With HSE12, we obtain for CaBi2SnO6 (R3) (+0.5% uniaxial strain along [11-20]) a mean atomic volume of 15.0 Å³/atom.

Calculations on In4GaP4Sb (Imm2) (at 4.5 GPa) with DFT (PBEsol) yield a mean atomic volume of 24.3 Å³/atom.

Calculations on BeZn3Te4 (P-4m2, tetragonal) (under biaxial strain of +1.2% in the (100) plane) with DFT (PBEsol) yield a mean atomic volume of 26.8 Å³/atom.

With DFT (r2SCAN), we obtain for MnCo (Pmma) a mean atomic volume of 10.1 Å³/atom.

Experimentally, unstrained TiIr (P4/mmm) has a volume of 14.74 Å³/atom (diffraction). With MACE-MPA-0 (machine-learned potential), we obtain for TiIr (Cmmm) (+0.75% biaxial strain in the (001) plane) a mean atomic volume of 15.1 Å³/atom.

Calculations on Ti3TaNb2W3Al3 (Imm2, orthorhombic) with SevenNet-0 (machine-learned potential) yield a mean atomic volume of 16.5 Å³/atom.

With vdW-DF-cx, we obtain for Ir3Ga (P4/mmm) a mean atomic volume of 14.1 Å³/atom.

With DFT (PBEsol), we obtain for CsMgAuS2 (Cmme, orthorhombic) a mean atomic volume of 26.2 Å³/atom.

With MACE-MPA-0 (machine-learned potential), we obtain for ScPtPdIn (F-43m, cubic) (under biaxial strain of -3.6% in the (111) plane) a mean atomic volume of 17.2 Å³/atom.

With r2SCAN+D3(BJ), we obtain for AgCu6In (P-6m2, hexagonal) a mean atomic volume of 13.2 Å³/atom.

Calculations on Mg2SiSn (I4/mmm) with DFT (LDA) yield a mean atomic volume of 19.8 Å³/atom.

Calculations on HfWSe2Te2 (P-6m2, hexagonal) with DFT (LDA) (remark: doubtful: it relaxed to a cell whose proportions differ from the given one's by over 8%) yield a mean atomic volume of 22.5 Å³/atom.

With r2SCAN+D3(BJ), we obtain for Cu2Ge (Fm-3m, cubic) a mean atomic volume of 14.6 Å³/atom.

Calculations on TiPtNiZn (I-4m2, tetragonal) with DFT (r2SCAN) yield a mean atomic volume of 13.5 Å³/atom.

With hybrid DFT (HSE06), we obtain for AlRh (Cmmm, orthorhombic) a mean atomic volume of 13.1 Å³/atom.

With TPSS, we obtain for ScZn2Si (P4/mmm, tetragonal) a mean atomic volume of 15.4 Å³/atom.